DFT results

Formula & Space group & System & Method & Remark & Result & expt. \\
\hline
InSbNAs & P3m1 & - & r2SCAN & doubtful: the gap is so narrow that the bands may be crossed or inverted & computed smallest direct gap 0.279 eV & - \\
VNbC$_{2}$ & P$\bar{6}$m2 & - & PBEsol & - & phonon-limited resistivity at 300 K 24.2 μΩ cm & - \\
Pb$_{2}$CdSTe$_{2}$ & P$\bar{3}$m1 & - & PET-OMAD-S (machine-learned potential) & - & lowest optical phonon at the zone centre (negative if imaginary) 45.97 cm⁻¹ & - \\
In & I4/mmm & +1.5% biaxial strain in the (001) plane, other dimensions held & AM05 & - & resistivity times mean free path, ρλ (in the basal plane) 7.181 10⁻¹⁶ Ω m²; resistivity times mean free path, ρλ (along c) 7.686 10⁻¹⁶ Ω m²; energy relative to the unstrained cell 2.976 meV/atom; mean in-plane stress, positive in tension 1.224 GPa & - \\
layered LiRhO$_{2}$ & R$\bar{3}$m & -3% isotropic strain within the (0001) plane & PBEsol & - & shear modulus (Hill average) 53.62 GPa; Young's modulus (Hill average) 143.6 GPa; elastic constant C11 268.6 GPa; elastic constant C12 142.7 GPa; elastic constant C13 94.29 GPa & - \\
HfZrC$_{2}$ & P4/nmm & - & PBEsol & - & energy of formation -0.97 eV/atom & - \\
ZrPtGe & F$\bar{4}$3m & +2% isotropic strain within the (111) plane & GW (G0W0@PBE) & - & computed smallest direct gap 2.049 eV & - \\
Y$_{4}$PS$_{3}$ & Pm$\bar{3}$m & - & LDA & - & density of states within about 0.4 eV of the Fermi level 0.349 states/eV per atom; shear modulus (Hill average) 62.19 GPa; Young's modulus (Hill average) 156.6 GPa; highest zone-centre vibration of the computed cell 323.1 cm⁻¹; Poisson's ratio (Hill average) 0.259; longitudinal speed of sound in a polycrystal 6.209 km/s & - \\
osarsite (OsAsS) & - & - & PBEsol & - & density 10.14 g/cm³; mean distance to the nearest neighbour 2.347 Å; lattice constant a 5.925 Å; lattice constant b 5.897 Å; lattice constant c 5.975 Å; β of the conventional cell 111.2 ° & density 10.07 g/cm³ (arsenopyrite type, 298 K, X-ray density), a = 5.964, b = 5.925 Å (X-ray powder diffractometry, on the paper's own axes) \\
ZnGeN$_{2}$ & R$\bar{3}$m & - & PBEsol & - & lowest optical phonon at the zone centre (negative if imaginary) 92.68 cm⁻¹ & - \\
B$_{2}$NP & P$\bar{4}$m2 & -0.5% uniaxial deformation along [001] & PBEsol & - & transverse speed of sound in a polycrystal 8.179 km/s; elastic Debye temperature 1306 K & - \\
Si4Ge3C & P-43m & - & PBEsol & - & Vickers hardness (empirical estimate) 9.780 GPa; longitudinal speed of sound in a polycrystal 6.846 km/s; transverse speed of sound in a polycrystal 4.042 km/s; elastic Debye temperature 509.5 K & - \\
Lu & P63/mmc & - & PET-OMAD-S (machine-learned potential) & - & volume 27.0 Å³/atom & volume 29.69 Å³/atom (diffraction) \\
InAlPAs & P3m1 & - & GW (G0W0@PBEsol) & - & computed band gap 1.90 eV & - \\
cubic BaCl$_{2}$ & - & - & PET-MAD-S 1.6 (machine-learned potential) & - & mean lattice thermal conductivity at 300 K 3.239 W/(m K); mean lattice thermal conductivity at 300 K with a single isotope of each element 3.272 W/(m K) & - \\
rutile SnO$_{2}$ & - & initially in the rutile phase & rigid-ion Morse (force field) & - & volume 12.0 Å³/atom & volume 11.92 Å³/atom (diffraction) \\
Li$_{2}$CN$_{2}$ & I4/mmm & [001] axis strained by +2%, remaining dimensions unchanged & GW (G0W0@PBEsol) & - & computed band gap 5.95 eV & - \\
TaN & P6$_{3}$/mmc & - & r2SCAN & - & volume 10.7 Å³/atom & volume 9.89 Å³/atom (diffraction) \\
LaSi$_{2}$Ge$_{2}$ & P$\bar{3}$m1 & with the lattice vectors of LaAl$_{2}$Ge$_{2}$ & r2SCAN & - & density of states within about 0.2 eV of the Fermi level 0.519 states/eV per atom; Drude plasma energy (mean over directions) 4.861 eV; Drude plasma energy (in the basal plane) 4.796 eV; Drude plasma energy (along c) 4.986 eV; resistivity times mean free path, ρλ (mean over directions) 13.67 10⁻¹⁶ Ω m²; resistivity times mean free path, ρλ (in the basal plane) 13.93 10⁻¹⁶ Ω m² & - \\
CdZnTe$_{2}$ & R3m & - & GLLB-SC & - & computed smallest direct gap 1.423 eV & - \\
MgZnSe$_{2}$ & P3m1 & - & PET-OMAD-S (machine-learned potential) & - & energy of formation -0.92 eV/atom & - \\
Ga4SbP3 & P-43m & - & PET-OMAD-S (machine-learned potential) & - & volume 22.0 Å³/atom & - \\
rock-salt TiN & Fm-3m & - & PBEsol & - & electron-phonon coupling constant λ 0.673; electrons' mean free path at 300 K 4.337 nm & - \\
zinc-blende MgSe & F$\bar{4}$3m & - & PBEsol & - & mean lattice thermal conductivity at 300 K 18.43 W/(m K); mean lattice thermal conductivity at 300 K with a single isotope of each element 19.75 W/(m K) & - \\